Calculated properties

- Sr2FeWO6 (space group Fm-3m), spins alternating (111) planes: BEEF-vdW near-Fermi-level density of states (DOS, window half-width ≈ 0.4 eV) 0.294 states/eV per atom, largest atomic spin magnetic moment 3.663 Bohr magnetons, energy relative to the ferromagnetically initialized state -95.99 meV per Fe atom; vs measured: Sr2FeWO6 (P21/c): ordered moment 3.86 μB (for Fe, 10 K, neutron powder diffraction)
- ordered Hf0.5Ti0.5Nb0.5Ta0.5C2 (space group P-1), (100) biaxial strain, ε_∥ = -2.4%, ε_⊥ = 0: hybrid DFT (HSE06) near-Fermi-level density of states (DOS, window half-width ≈ 0.4 eV) 0.220 states/eV per atom, strain energy 31.24 meV atom⁻¹, mean biaxial stress (tension positive) -19.75 GPa
- Ca3V2O7 (space group I4/mmm): r²SCAN+rVV10 near-Fermi-level density of states (DOS, window half-width ≈ 0.4 eV) 0.292 states/eV per atom
- Y5Mo2O12 (space group C2/m): DFT (PBEsol) near-Fermi-level density of states (DOS, window half-width ≈ 0.4 eV) 0.167 states/eV per atom, spin polarization near E_F 24.72 %, largest atomic spin magnetic moment 0.311 Bohr magnetons
- ZrTiN2 (space group C2/m): hybrid DFT (HSE06) near-Fermi-level density of states (DOS, window half-width ≈ 0.4 eV) 0.327 states/eV per atom
- YB12 (space group Fm-3m): hybrid DFT (HSE06) near-Fermi-level density of states (DOS, window half-width ≈ 0.4 eV) 0.062 states/eV per atom
- BaPb3 (space group R-3m): rSCAN near-Fermi-level density of states (DOS, window half-width ≈ 0.4 eV) 0.487 states/eV per atom
- Hf3Pd4Si4 (space group Immm), on the lattice of Hf3Ni4Si4: DFT (PBEsol) near-Fermi-level density of states (DOS, window half-width ≈ 0.4 eV) 0.266 states/eV per atom
- AuCu2GaS4 (space group P1): DFT (r2SCAN) near-Fermi-level density of states (DOS, window half-width ≈ 0.4 eV) 0.580 states/eV per atom, ΔE vs. I-42m order 2.626 meV atom⁻¹
- CuPTe3 (space group P4_2/mnm), (001) biaxial strain, ε = -1.5%: DFT (r2SCAN) near-Fermi-level density of states (DOS, window half-width ≈ 0.4 eV) 0.441 states/eV per atom, strain energy 2.827 meV atom⁻¹, mean biaxial stress (tension positive) -1.145 GPa
- C4N5Te3 (space group P-1), at a pressure of 4.5 GPa: r²SCAN+D3(BJ) near-Fermi-level density of states (DOS, window half-width ≈ 0.4 eV) 0.176 states/eV per atom
- CoPt2Ni3Si6 (space group P4mm): SG4 near-Fermi-level density of states (DOS, window half-width ≈ 0.4 eV) 0.298 states/eV per atom
- NbMoCo (space group Cm), at a pressure of 5 GPa: DFT (r2SCAN) near-Fermi-level density of states (DOS, window half-width ≈ 0.4 eV) 0.956 states/eV per atom
- W5S8 (space group C2/m): DFT (PBEsol) near-Fermi-level density of states (DOS, window half-width ≈ 0.4 eV) 0.505 states/eV per atom
- RuCu11 (space group C2/m): hybrid DFT (HSE06) near-Fermi-level density of states (DOS, window half-width ≈ 0.4 eV) 0.292 states/eV per atom
- V2IrCo (space group R-3m): DFT (r2SCAN) (remark: not the ground state) near-Fermi-level density of states (DOS, window half-width ≈ 0.4 eV) 1.017 states/eV per atom, spin polarization near E_F 22.68 %, largest atomic spin magnetic moment 1.731 Bohr magnetons
- ZrMo3S2Te6 (space group P3m1), keeping the TiMo3S2Te6 lattice: rev-vdW-DF2 near-Fermi-level density of states (DOS, window half-width ≈ 0.4 eV) 0.431 states/eV per atom
- Fe2RuNi2Cu (space group C2), uud spin arrangement: DFT (r2SCAN) near-Fermi-level density of states (DOS, window half-width ≈ 0.4 eV) 0.925 states/eV per atom, spin polarization near E_F -3.45 %, largest atomic spin magnetic moment 3.052 Bohr magnetons
- IrGe4 (space group P3_121): r²SCAN+SOC near-Fermi-level density of states (DOS, window half-width ≈ 0.4 eV) 0.208 states/eV per atom
- SrMg2Ir4Si4 (space group I-42m), at a pressure of 5 GPa: DFT (r2SCAN) near-Fermi-level density of states (DOS, window half-width ≈ 0.4 eV) 0.361 states/eV per atom
- Mo10CuNiAl4 (space group I-42m): DFT (r2SCAN) near-Fermi-level density of states (DOS, window half-width ≈ 0.4 eV) 0.601 states/eV per atom
- OsTe2Br12 (space group C2/m): rVV10 near-Fermi-level density of states (DOS, window half-width ≈ 0.4 eV) 0.300 states/eV per atom, spin polarization near E_F -74.80 %, largest atomic spin magnetic moment 1.224 Bohr magnetons
- Pb2Si11C (space group Imm2): DFT (LDA) near-Fermi-level density of states (DOS, window half-width ≈ 0.4 eV) 0.193 states/eV per atom
- TiV3Co8 (space group P-4m2): DFT (r2SCAN) near-Fermi-level density of states (DOS, window half-width ≈ 0.4 eV) 1.140 states/eV per atom, spin polarization near E_F -13.01 %, largest atomic spin magnetic moment 1.582 Bohr magnetons